LDA predicts that chalcopyrite ZnSnAs2 (I-42d) (-1% biaxial strain in the (001) plane) has a strain energy of 1.541 meV/atom and a mean in-plane stress (negative in compression) of -1.028 GPa. SOGGA gives CaLaAuIn (F-43m) (remark: without LO-TO splitting) a highest-frequency Γ mode without LO–TO splitting of 172 cm⁻¹. GFN1-xTB (tight binding) gives ordered Ga0.25In0.75N (Pmn2_1) a frequency of the lowest Γ-point optical mode (negative values denote imaginary frequencies) of 67.45 cm⁻¹. PBEsol gives Y2Sc3N5 (R3m) a ΔEf of -1.6 eV atom⁻¹. r2SCAN gives ordered Ge0.625Si0.375 (P-43m) a V/N of 22 Å^3/atom. r2SCAN predicts that ZnCd4SSe4 (Imm2) has a frequency of the lowest Γ-point optical mode (negative values denote imaginary frequencies) of 34.39 cm⁻¹. PBEsol predicts that Pd5Zn (P-62m) (remark: without LO-TO splitting) has a highest-frequency Γ mode without LO–TO splitting of 221 cm⁻¹. LDA predicts that Li5Pd (P-62m) has a V/N of 15 Å^3/atom. HSE06 predicts that MgIn2TiO6 (R3) has a theoretical density of 5.827 g/cc, a nearest-neighbor distance averaged over all atoms of 1.991 Å, an a-axis lattice constant of 5.279 Å, a c-axis lattice parameter of 14.09 Å and a mean In-site bond distance (CN = 6) of 2.182 Å. PBEsol predicts that RuRhInSn (F-43m) has a frequency of the lowest Γ-point optical mode (negative values denote imaginary frequencies) of 148.3 cm⁻¹. HSE06 gives SrAgAs (P6_3/mmc) a calculated band gap of 0.4 eV. r2SCAN gives Be4Zn4S7Se (P3m1) a conduction-band effective mass of 0.41 m_e. r2SCAN gives ScPd2Zn3 (P4mm) a V/N of 15 Å^3/atom. HSE06+D3 gives hexagonal mercury oxide (uniaxial [0001] strain of +2.4%) an a-axis lattice constant of 3.653 Å, a c-axis lattice parameter of 9.065 Å, a theoretical density of 10.30 g/cc and a mean transverse strain ε_trans of -0.537 %. As measured, unstrained HgO (P3121) has a = 3.577, c = 8.681 Å (diffraction). As measured, unstrained HgO (trigonal, P3(1,2)21, P3121) has a density of 11000 kg/m³, or 11 g/cm³. OFR2 predicts that Ni2CuGa (P4/mmm) has a calculated band gap of 0.0 eV. Stillinger-Weber (force field) predicts that Hg2Zn4S3Se3 (P3m1) (ε = +2% along [0001], all other strain components zero) (remark: without LO-TO splitting) has a highest-frequency Γ mode without LO–TO splitting of 433 cm⁻¹.